First-principles data

Q: What does HSE06 give for AgPS$_{3}$ (space group C2/m)?
A: The calculated band gap is 2.34 eV.

Q: What does r²SCAN+rVV10 give for lanarkite-type Pb$_{2}$MoO$_{5}$?
A: The calculated band gap is 2.92 eV.
In experiments on it, the band gap is 4.25 eV (single crystal, optical absorption edge).

Q: What does an optimally tuned hybrid with spin-orbit coupling give for TlPbI$_{3}$ (space group Cmcm)?
A: The calculated band gap is 2.51 eV.
As measured, it has a band gap of 2.3 eV (indirect).

Task: estimate the HSE06 result for RbSnVSe4 (space group P21, #4).
Answer: calculated band gap 1.82 eV

Q: What does HSE06 give for LiPO$_{3}$ (space group Pbcn)?
A: The calculated band gap is 7.83 eV.

Task: estimate the r2SCAN result for Sc$_{6}$ZnGaO$_{2}$ (space group Fm-3m).
Answer: calculated band gap 0.00 eV

Task: estimate the r2SCAN result for BaPd$_{2}$GeAs (space group I4/mmm).
Answer: calculated band gap 0.00 eV

Task: estimate the HSE06 result for cubic AgNbO$_{3}$.
Answer: calculated band gap 2.73 eV
Experimentally, AgNbO3 (phase not stated) has a band gap of 2.8 eV (approximate).

Q: What does HSE06 with spin-orbit coupling give for LiBaBi (space group P63/mmc)?
A: The calculated band gap is 0.51 eV.

Q: What does HSE06 give for LiScGe$_{2}$O$_{6}$ (space group Pmn2$_{1}$)?
A: The calculated band gap is 5.10 eV.

Q: What does r2SCAN give for Cd2Pt2O7 (space group Fd-3m)?
A: The calculated band gap is 0.00 eV.

Task: estimate the HSE06 result for NaNbO$_{2}$ (space group P6$_{3}$/mmc).
Answer: calculated band gap 2.30 eV

Q: What does r2SCAN give for LiSc$_{2}$HfC$_{2}$ (space group P6$_{3}$/mmc)?
A: The calculated band gap is 0.00 eV.

Q: What does r²SCAN+rVV10 give for RbLaHf$_{2}$O$_{6}$ (space group Pmc2$_{1}$)?
A: The calculated band gap is 4.34 eV.

Q: What does PBE give for YRhGa (space group Pnma)?
A: The calculated band gap is 0.00 eV.

Q: What does HSE06 give for Sr2NiPoO6 (space group Fm-3m)?
A: The calculated band gap is 1.14 eV.

Task: estimate the HSE06 result for Na$_{5}$Cu$_{3}$Au$_{2}$O$_{10}$ (space group C2/m).
Answer: calculated band gap 2.37 eV

Q: What does HSE06 give for V3O5 (space group P2/c)?
A: The calculated band gap is 1.99 eV.
Measurements on V3O5 (P2/c) find an optical gap of 0.62 eV (semiconducting low-temperature phase, single crystal, 296 K, direct-transition plot, approximate, reflectance).

Q: What does r²SCAN+D4 give for Cd(OH)$_{2}$ (space group Pmn2$_{1}$)?
A: The calculated band gap is 2.30 eV.
Measurements on Cd(OH)2 (P-3m1) find a band gap of 4.45 eV (nanostructure, 40 nm, optical absorption).

Q: What does r²SCAN+rVV10 give for Ba$_{2}$BeGe$_{3}$ (space group P6/mmm)?
A: The calculated band gap is 0.00 eV.

Task: estimate the r2SCAN result for Sc$_{2}$CuSi$_{3}$ (space group P6/mmm).
Answer: calculated band gap 0.00 eV

Task: estimate the HSE06 result for elpasolite Rb$_{2}$NaYF$_{6}$ (space group Fm-3m).
Answer: calculated band gap 8.86 eV

Task: estimate the HSE06 result for NaLi2N (space group R-3m).
Answer: calculated band gap 0.50 eV

Q: What does HSE06 give for BaBeSi (space group P6$_{3}$/mmc)?
A: The calculated band gap is 0.00 eV.

Q: What does r2SCAN give for LiCo2Sb6 (space group R-3)?
A: The calculated band gap is 0.00 eV.

Q: What does PBE give for URh3B2 (space group P6/mmm, #191)?
A: The calculated band gap is 0.00 eV.

Q: What does r2SCAN give for WNiSi (space group Cmcm) (without spin polarization)?
A: The calculated band gap is 0.00 eV.

Q: What does r2SCAN give for La$_{2}$Mn$_{2}$O$_{3}$S$_{2}$ (space group I4/mmm)?
A: The calculated band gap is 1.29 eV.

Q: What does r2SCAN give for RbGa$_{15}$O$_{23}$ (space group R-3m) (without spin polarization)?
A: The calculated band gap is 2.02 eV.

Q: What does HSE06 give for KFeBr3 (space group Pnma, #62)?
A: The calculated band gap is 3.98 eV.

Q: What does r²SCAN+U give for LiBeVO4 (space group I212121)?
A: The calculated band gap is 3.30 eV.

Q: What does GW (G0W0@HSE06) give for NH$_{4}$(HF)$_{2}$F (space group Imm2)?
A: The calculated band gap is 12.80 eV.